Computed values

Co3NiGe2 in Pm, #6 by vdW-DF-cx (remark: doubtful: it includes the strain energy of another functional's geometry) → formation energy from the elements -0.16 eV/atom
rock-salt LiCl in Fm-3m by PBE → effective mass of electrons 0.46 m0
Ba3Pb3P4S16 in C2/m, #12, using the Ba3Pb3V4S16 cell parameters by PBEsol → calculated band gap Eg 1.27 eV
WMoSe4 in P-6m2, -1.2% biaxial strain in the (0001) plane by PBE+D3(BJ) (remark: without LO-TO splitting) → highest phonon wavenumber at q = 0 (without LO–TO splitting) 352 cm⁻¹
VRe4 in Fmmm, #69 by PBEsol (remark: doubtful: it includes the strain energy of another functional's geometry) → formation energy from the elements 0.09 eV/atom
NbTaN2 in P-6m2, #187 by PBE → formation energy from the elements -1.17 eV/atom
galena (lead sulfide) in Fm-3m, #225, +1% (001) biaxial strain, out-of-plane dimension fixed by PBE (remark: without LO-TO splitting) → highest phonon wavenumber at q = 0 (without LO–TO splitting) 45 cm⁻¹; vs expt.: unstrained PbS (Fm-3m): highest zone-centre phonon 65 cm⁻¹ (at 300 K)
HfZr2TiO8 in Cm, #8, uniaxial [100] strain of -3.6% by mBJ → calculated minimum direct band gap 3.969 eV